Simulation summary

According to PET-OMat-S (machine-learned potential), VNb [P21/m, monoclinic] (remark: without LO-TO splitting) has a maximum zone-center phonon frequency (no LO-TO splitting) of 227 cm-1.

According to PET-MAD-S 1.6 (machine-learned potential), cubic tungsten(VI) oxide (+3% strain along [111], no Poisson relaxation) (remark: without LO-TO splitting) has a maximum zone-center phonon frequency (no LO-TO splitting) of 542 cm-1.

According to PET-MAD-S 1.6 (machine-learned potential), ZnLa2P2Te [P-6m2, hexagonal] (remark: without LO-TO splitting) has a maximum zone-center phonon frequency (no LO-TO splitting) of 419 cm-1.

At the SevenNet-0 (machine-learned potential) level, TaNbN2 [P3m1, trigonal] (remark: without LO-TO splitting) shows a maximum zone-center phonon frequency (no LO-TO splitting) of 641 cm-1.

At the PBEsol level, CaIn2Si2 [P4mm, tetragonal] (remark: without LO-TO splitting) shows a maximum zone-center phonon frequency (no LO-TO splitting) of 327 cm-1.

At the PET-OMAD-S (machine-learned potential) level, CsKAgAuCl6 [F-43m] (remark: without LO-TO splitting) shows a maximum zone-center phonon frequency (no LO-TO splitting) of 276 cm-1.

At the PBEsol level, ZrVC2 [P4/mmm, tetragonal] (remark: without LO-TO splitting) shows a maximum zone-center phonon frequency (no LO-TO splitting) of 738 cm-1.

According to PET-OMAD-S (machine-learned potential), K5Cl4I [P4/mmm, tetragonal] (remark: without LO-TO splitting) has a maximum zone-center phonon frequency (no LO-TO splitting) of 189 cm-1.

At the PBEsol level, K2MgO2 [Immm, orthorhombic] (remark: without LO-TO splitting) shows a maximum zone-center phonon frequency (no LO-TO splitting) of 499 cm-1.

At the r²SCAN level, ScHfCu2 [P4/mmm, tetragonal] (remark: without LO-TO splitting) shows a maximum zone-center phonon frequency (no LO-TO splitting) of 220 cm-1.

According to PBE, MgCd [Fd-3m] (on the lattice of LiCd) (remark: without LO-TO splitting) has a maximum zone-center phonon frequency (no LO-TO splitting) of 293 cm-1.

According to LDA, gallium arsenide [R-3m, rhombohedral] (remark: without LO-TO splitting) has a maximum zone-center phonon frequency (no LO-TO splitting) of 281 cm-1. When GaAs (F-43m) is measured, the highest zone-centre phonon is 268.2 cm⁻¹ (far-infrared ellipsometry).

According to PBE, rhombohedral antimony [R-3m, rhombohedral] ((0001) biaxial strain, ε = +2%) (remark: without LO-TO splitting) has a maximum zone-center phonon frequency (no LO-TO splitting) of 137 cm-1. Experiment gives unstrained Sb (rhombohedral beta-antimony, R-3m) a highest zone-centre phonon of 150.1 cm⁻¹ (Raman microscopy).

According to PET-OMAD-S+D3(BJ) (machine-learned potential), Mo2Se3Te [P3m1, trigonal] (remark: without LO-TO splitting) has a maximum zone-center phonon frequency (no LO-TO splitting) of 349 cm-1.

According to r²SCAN, InPS4 [I-4] (+1.5% biaxial strain in the (100) plane, other dimensions held) (remark: without LO-TO splitting) has a maximum zone-center phonon frequency (no LO-TO splitting) of 543 cm-1.

At the PBE level, CaCdAsI [Pmm2, orthorhombic] (in the CaMgAsI lattice) (remark: without LO-TO splitting) shows a maximum zone-center phonon frequency (no LO-TO splitting) of 241 cm-1.